Q: What does HSE06 hybrid DFT give for ReB2 (R-3m)?
A: The volume per atom is 8.8 Å3/atom.
In the lab, ReB2 (P63/mmc) shows a volume of 9.08 Å³/atom (diffraction).

Q: What does r2SCAN meta-GGA give for Nb$_{3}$V$_{2}$N$_{5}$ (P$\bar{6}$m2)?
A: The volume per atom is 10.0 Å3/atom.